Calculated properties

1. trigonal Ti2C in R-3m, rhombohedral: r2SCAN (remark: metallic, and in good metals electrons carry most of the heat) electronic thermal conductivity by Wiedemann Franz at 300 K 25 W/(m K), bulk over shear modulus 2.06, longitudinal sound speed 7.21 km/s, transverse sound speed 3.91 km/s, mean sound speed 4.36 km/s, Debye temperature 550 K, minimum lattice thermal conductivity 1.5 W/(m K)
2. Y4Ru3In in P4/mmm: r2SCAN (remark: metallic, and in good metals electrons carry most of the heat) electronic thermal conductivity by Wiedemann Franz at 300 K 49 W/(m K), bulk over shear modulus 2.43, longitudinal sound speed 4.57 km/s, transverse sound speed 2.36 km/s, mean sound speed 2.64 km/s, Debye temperature 284 K, minimum lattice thermal conductivity 0.67 W/(m K)
3. Ba2Au2SnAs in P-6m2, hexagonal: r2SCAN (remark: metallic, and in good metals electrons carry most of the heat) electronic thermal conductivity by Wiedemann Franz at 300 K 6.6 W/(m K), bulk over shear modulus 2.10, longitudinal sound speed 3.25 km/s, transverse sound speed 1.75 km/s, mean sound speed 1.96 km/s, Debye temperature 188 K, minimum lattice thermal conductivity 0.39 W/(m K)
4. LaMg3 in Fm-3m, cubic: r2SCAN (remark: metallic, and in good metals electrons carry most of the heat) electronic thermal conductivity by Wiedemann Franz at 300 K 37 W/(m K), bulk over shear modulus 1.33, longitudinal sound speed 4.81 km/s, transverse sound speed 2.95 km/s, mean sound speed 3.26 km/s, Debye temperature 326 K, minimum lattice thermal conductivity 0.67 W/(m K)
5. full-Heusler Pd2HfIn: r2SCAN (remark: metallic, and in good metals electrons carry most of the heat) electronic thermal conductivity by Wiedemann Franz at 300 K 13 W/(m K), bulk over shear modulus 4.16, longitudinal sound speed 4.19 km/s, transverse sound speed 1.79 km/s, mean sound speed 2.02 km/s, Debye temperature 232 K, minimum lattice thermal conductivity 0.64 W/(m K); vs experiment: Debye temperature = 243 K (Heusler, ceramic, calorimetric, specific heat)
6. HfZrO in P21/c, monoclinic: r2SCAN (remark: metallic, and in good metals electrons carry most of the heat) electronic thermal conductivity by Wiedemann Franz at 300 K 17 W/(m K), bulk over shear modulus 1.68, longitudinal sound speed 5.59 km/s, transverse sound speed 3.22 km/s, mean sound speed 3.57 km/s, Debye temperature 426 K, minimum lattice thermal conductivity 1.1 W/(m K)
7. delafossite CoPdO2 in R-3m: r2SCAN+U (remark: metallic, and in good metals electrons carry most of the heat) electronic thermal conductivity by Wiedemann Franz at 300 K (r2SCAN) 140 W/(m K), bulk over shear modulus 2.33, longitudinal sound speed 6.69 km/s, transverse sound speed 3.50 km/s, mean sound speed 3.91 km/s, Debye temperature 536 K, minimum lattice thermal conductivity 1.6 W/(m K); vs experiment: Debye temperature = 340 K (in the basal plane, from in-plane resistivity)
8. GeP3 in R-3m, rhombohedral: r2SCAN (remark: metallic, and in good metals electrons carry most of the heat) electronic thermal conductivity by Wiedemann Franz at 300 K 35 W/(m K), bulk over shear modulus 1.41, longitudinal sound speed 5.24 km/s, transverse sound speed 3.16 km/s, mean sound speed 3.50 km/s, Debye temperature 396 K, minimum lattice thermal conductivity 0.93 W/(m K)